{"compound": "monoclinic Al2Si4O9F4", "space_group": "C2, monoclinic", "method": "r2SCAN meta-GGA", "atomic volume [Å3/atom]": 12.3}
{"compound": "orthorhombic AgTaS3", "space_group": "Cmcm, orthorhombic", "lab value": "volume = 18.39 Å³/atom (diffraction)", "method": "r2SCAN meta-GGA", "atomic volume [Å3/atom]": 18.6}
{"compound": "NiPCl7", "space_group": "P63", "method": "r2SCAN meta-GGA", "atomic volume [Å3/atom]": 26.3}
{"compound": "hexagonal Ca2Ir3Pt3B4", "space_group": "P6/mmm, hexagonal", "method": "r2SCAN meta-GGA", "atomic volume [Å3/atom]": 13.7}